At the r²SCAN level, O4 Sc1 Sr2 (I4/mmm) shows a mass per unit volume of 4.49 g/cm^3, a formation energy with respect to competing phases of 109 meV/atom, a cohesive energy of 5.72 eV per atom and a DOS at E_F of 0.59 per eV per atom.

At the PBE level, Co2Mn2W3O13 (Cmm2) shows a formation energy from the elements of -1.7 eV per atom.

At the rev-vdW-DF2 level, ZrCl (R-3m) shows a net magnetization of 0.0 Bohr magnetons per atom.

According to r²SCAN, Cu1 Ge1 Sc1 (P-6m2) has a mass per unit volume of 6.14 g/cm^3, a formation energy with respect to competing phases of 60 meV/atom, a cohesive energy of 4.58 eV per atom and a DOS at E_F of 0.22 per eV per atom.

According to PBE+U, Cs1 Fe1 O2 (Cc) has a theoretical min. direct gap of 3.03 eV.

According to PBE, Cr2 O6 Ti1 (Fddd) has a net magnetization of 0.4 Bohr magnetons per atom.

At the PBE force theorem, Monte Carlo level, Al1 Co2 Ga1 Rh4 (R-3m) (transition: Curie) shows a magnetic ordering temperature T_C (force theorem) of 654 K.

In the lab, Lu1 Ru2 Si2 (I4/mmm) shows a volume of 16.06 Å³/atom (diffraction). According to PBE, Lu1 Ru2 Si2 (I4/mmm) has an atomic volume of 16 Å^3/atom.

When Ba1 Ga2 Ge1 S6 (trigonal, R3) is measured, the band gap is 3.26 eV. At the an optimally tuned hybrid with spin-orbit coupling level, Ba1 Ga2 Ge1 S6 (P1) shows a theoretical E_gap of 4.4 eV.

According to r2SCAN+rVV10, F1 H3 K1 O4 P1 (P6_3) has a net magnetization of 0.0 Bohr magnetons per atom.

At the PBE level, C1 N1 Zr2 (R-3m) shows a mass per unit volume of 6.86 g/cm^3, a formation energy with respect to competing phases of -20 meV/atom, a cohesive energy of 7.73 eV per atom and a DOS at E_F of 0.26 per eV per atom.

At the r2SCAN+rVV10 level, orthorhombic K3SbS4 shows a formation energy from the elements of -1.1 eV per atom.